crystal & space group & system & functional & result & experiment \\
\hline
orthorhombic SrI$_{2}$ (strontium diiodide) & Pnma & - & DFT-HSE06 & calculated least direct gap 4.56 eV & - \\
L10 FeNi & - & transition: Curie & LDA force theorem & Curie-Weiss temperature by the force theorem 1342 K; magnon bandwidth by the force theorem 336 meV; spin-wave stiffness by the force theorem 480 meV Å² & Fe0.5Ni0.5 (alloy, Fm-3m): spin-wave stiffness 200 meV Å² (293 K) \\
triclinic Cs$_{3}$NiO$_{2}$(O$_{2}$)$_{2}$ & P$\bar{1}$ & - & r2SCAN+U & volume 24.5 Å³/atom & - \\
tetragonal potassium iron sulfide (KFe$_{2}$S$_{4}$) & I4/m & - & r2SCAN+rVV10 & largest atomic moment 2.81 μB; magnetisation 0.00 T; size of the spin polarisation at Fermi level 0.0 %; lead of parallel spins over the best other order -304 meV per magnetic atom & - \\
tetragonal GdCoGa$_{5}$ intermetallic & P4/mmm & - & DFT-r2SCAN & volume 17.1 Å³/atom & - \\
orthorhombic sodium niobium selenide (NaNb$_{2}$Se$_{4}$) & Pnnm & - & r2SCAN+rVV10 & net moment 0.00 μB/atom & - \\
B2 caesium bromide & - & - & DD-RSH-CAM with spin-orbit coupling & calculated band gap 7.32 eV & band gap 7.3 eV \\
tetragonal Sc$_{5}$Hf$_{5}$Ni$_{9}$ intermetallic & I$\bar{4}$ & - & DFT-r2SCAN & net moment 0.00 μB/atom & - \\
tetragonal iron cobalt gallium arsenide (Fe$_{2}$Co$_{4}$GaAs) & P4/mmm & - & DFT-r2SCAN & energy of formation -0.19 eV/atom & - \\
CF & P-3m1 & - & r2SCAN+rVV10 & bulk modulus 89 GPa & - \\
tetragonal Li$_{2}$Te (dilithium telluride) & P4/nmm & - & HSEsol & volume 20.8 Å³/atom & Li2Te (Fm-3m): volume 22.93 Å³/atom (diffraction) \\
tetragonal Mg$_{2}$SeS & I$\bar{4}$2d & - & DFT-HSE06 & calculated least direct gap 3.94 eV; density 2.70 g/cm³; energy above competing phases 18 meV/atom & - \\
NiFeSnS4 & P2/m & - & DFT-r2SCAN & density 4.73 g/cm³; energy above competing phases 77 meV/atom; cohesive energy 3.92 eV/atom & - \\
TlSO3F & P-1 & - & rev-vdW-DF2 & calculated band gap 4.63 eV & - \\
orthorhombic cesium potassium silver antimonide (CsKAgSb) & Ama2 & - & DFT-HSE06 & calculated least direct gap 1.89 eV & - \\
orthorhombic AlOBr (aluminium oxybromide) & Pca2$_{1}$ & - & r2SCAN+D4 & volume 20.1 Å³/atom & - \\
hexagonal rubidium niobium chloride (RbNbCl$_{3}$) & P6$_{3}$/mmc & - & DFT-PBE & volume 27.5 Å³/atom & - \\
orthorhombic BaAu intermetallic & Pnma & - & DFT-PBE & net moment 0.00 μB/atom & - \\
rhombohedral tin iridium telluride (SnIr$_{4}$Te$_{7}$) & R3 & - & optB86b-vdW & volume 22.8 Å³/atom & - \\
monoclinic V(OH)$_{3}$ & Cc & - & r2SCAN+U+rVV10 & largest atomic moment 1.56 μB; magnetisation 0.45 T; lead of parallel spins over the best other order 6 meV per magnetic atom & - \\
tetragonal SrMnGeSi & I$\bar{4}$m2 & - & DFT-r2SCAN & energy of formation -0.46 eV/atom & - \\
orthorhombic AlOCl (aluminum oxide chloride) & Pmmn & - & r2SCAN+D4 & calculated excess of a free layer's least direct gap over its band gap 0.28 eV; depth of a free layer's highest filled level below the vacuum's 8.22 eV; step in the vacuum level across a free layer 0.00 eV; calculated excess of a free layer's band gap over the crystal's 0.19 eV; net moment of a free layer 0 μB per nm² & - \\
hexagonal MnIr$_{3}$ intermetallic & P6$_{3}$/mmc & - & DFT-r2SCAN & energy of formation -0.20 eV/atom & - \\
monoclinic lutetium bismuth hafnium sulfide (Lu$_{2}$Bi$_{2}$Hf$_{3}$S$_{12}$) & C2/m & - & r2SCAN+rVV10 & density 5.87 g/cm³; energy above competing phases 59 meV/atom; cohesive energy 5.28 eV/atom & - \\